Compound  Space group  Case  Theory  Remark  Result  experimental value
VW4Si3  I4/mcm  (101) surface, 6.4 Å film  HSE06 hybrid DFT  -  computed band gap 0.0 eV  -
Ca$_4$PdIn  No. 15  (001) face, 11.2 Å thin film  r2SCAN meta-GGA  -  mean distance to the nearest neighbour 2.979 Å; distance between the film's outermost nuclei 10.60 Å; shortest distance between two atoms 2.793 Å  -
Pd$_{13}$Si$_2$  No. 2  arsenic atom occupying a silicon lattice site ($\mathrm{As_{Si}}$), 1 of 4 replaced  r2SCAN+SOC  doubtful: it includes the strain energy of another functional's geometry  substitution energy 0.9 eV  -
Ca$_2$CdI$_6$  No. 162  2D sheet, 2-layer slab  HSE06+D3  -  electron affinity 3.5 eV  -
Mg$_2$CdHgZn$_4$Te$_8$  No. 38  -  r2SCAN meta-GGA  -  volume 31 Å³ per atom  -
Zr3Pd4  R-3  In substituting for Pd (site 2 of 3), 1 in 16  r2SCAN meta-GGA  -  substitution energy 0.8 eV  -
Co$_3$CuAl$_4$  No. 10  (110) face, 6.9 Å thin film  r2SCAN+rVV10  -  density of states within about 0.2 eV of the Fermi level 0.609 states/eV per atom  -
Y$_2$AgZn$_4$Al$_3$  No. 21  magnesium atom occupying a zinc lattice site ($\mathrm{Mg_{Zn}}$) (site 2 of 3), 1 of 12 replaced  BEEF-vdW  doubtful: it includes the strain energy of another functional's geometry  substitution energy 0.5 eV  -
Al5Ga3Sb4As4  Cm  -  HSE06 hybrid DFT  -  volume 27 Å³ per atom  -
HfIr$_3$B$_4$  No. 176  neutral hafnium-on-iridium antisite ($\mathrm{Hf_{Ir}}$), 32 atoms/cell  r2SCAN meta-GGA  -  density of states within about 0.4 eV of the Fermi level 0.253 states/eV per atom  -
Sr$_2$YSbO$_6$  No. 148  (11$\bar{2}$0) face, 8.8 Å thin film  HLE16  -  ionization potential 6.8 eV  -
SrCuMnSe$_3$  No. 11  -  r2SCAN meta-GGA  -  lowest optical phonon at the zone centre (negative if imaginary) 39.54 cm⁻¹  -
Nb$_4$BSi  No. 124  (101) face, 5.7 Å thin film  HSE06 hybrid DFT  doubtful: it includes the strain energy of another functional's geometry  surface energy 2.9 J/m²  -
fluorite-type PtIn$_2$  -  -  DFT (PBEsol)  -  volume 22 Å³ per atom  volume = 21.37 Å³/atom (diffraction)
monoclinic Zr2SSeTe2  Pm  2D sheet, 2-layer  r2SCAN+D3(BJ)  -  work function 5.0 eV  -
BaIrSbO6  P312  neutral O vacancy, 27-atom cell, from the pure elements  mBEEF  doubtful: it includes the strain energy of another functional's geometry  defect formation energy 3.3 eV  -
HfCoNiGa  No. 216  (110) face, 6.3 Å thin film  r2SCAN+rVV10  -  density of states within about 0.2 eV of the Fermi level 0.403 states/eV per atom; spin polarisation near the Fermi level -3.23 %; largest spin moment on one atom 1.464 μB  -
Mg2PdSn2  I41/amd  (101) surface, 9.1 Å film  DFT-LDA  doubtful: it includes the strain energy of another functional's geometry  surface energy 0.8 J/m²  -
SrMgZn$_2$Ge$_2$  No. 164  (11$\bar{2}$0) face, 6.4 Å thin film  GAM  doubtful: it includes the strain energy of another functional's geometry  surface energy 0.5 J/m²  -
MnRu$_4$FeGa$_2$  No. 123  -  r2SCAN+rVV10  doubtful: the average over energy may be far from the value at the Fermi level itself, and can even change the other way  spin polarisation near the Fermi level 61.93 %  -
GeSbTe  No. 52  2D sheet, 2-layer slab  rev-vdW-DF2  -  ionization potential 5.0 eV  -
PtAu$_4$Ag$_4$  No. 139  (100) face, 8.5 Å thin film  HSE06 hybrid DFT  doubtful: it includes the strain energy of another functional's geometry  surface energy 1.0 J/m²  -
K$_3$BiAs$_6$Se$_{12}$  No. 147  neutral arsenic vacancy ($\mathrm{V_{As}}$), 44 atoms/cell  r2SCAN+D3(BJ)  -  net spin moment of the cell 1 μB; largest spin moment on one atom 0.271 μB  -
TiWGe4  F222  -  DFT-LDA  doubtful: it includes the strain energy of another functional's geometry  energy of formation -0.2 eV per atom  -
Mg$_{14}$InBi  No. 187  silver atom occupying a magnesium lattice site ($\mathrm{Ag_{Mg}}$) (next to 1 Bi, 1 In and 10 Mg), 1 of 42 replaced  r2SCAN meta-GGA  -  lattice constant a 6.396 Å; lattice constant c 10.25 Å; mean distance from the doped site to its 12 nearest neighbours 3.144 Å; change in volume per atom -0.831 %  -
Cr$_4$VTe$_8$  No. 164  bismuth atom occupying a tellurium lattice site ($\mathrm{Bi_{Te}}$) (3-fold site), 1 of 16 replaced  DFT (PBEsol)  doubtful  net spin moment of the cell 25.03 μB  -
LiCdBO3  P-1  (001) surface, 16.5 Å film  r2SCAN meta-GGA  -  electron affinity 3.0 eV  -
BiB$_2$O$_4$F  No. 145  germanium atom occupying a boron lattice site ($\mathrm{Ge_{B}}$) (next to 1 F and 3 O), 1 of 6 replaced  DFT (PBEsol)  doubtful: the cell isn't fully relaxed  net spin moment of the cell 1 μB; largest spin moment on one atom 0.143 μB  -
Mg$_2$ZnSi  -  (010) thin film, about 8 Å thick, orientation given in the ordered crystal's axes, with cadmium in place of the outermost magnesium  DFT (PBEsol)  -  density of states within about 0.2 eV of the Fermi level 0.428 states/eV per atom  -
Ti$_3$CuZn$_2$  No. 123  (110) face, 3.9 Å thin film  N12  -  work function 3.5 eV  -
Ba$_2$Ag$_3$ZnAl$_4$  No. 115  neutral aluminum vacancy ($\mathrm{V_{Al}}$) (site 2 of 3), 40 atoms per supercell, pure elements as reference  HSE06 hybrid DFT  doubtful: it includes the strain energy of another functional's geometry  defect formation energy 0.7 eV  -
CaCu$_3$  No. 166  (11$\bar{2}$0) face, 4.1 Å thin film  MVS  doubtful  density of states within about 0.2 eV of the Fermi level 0.344 states/eV per atom  -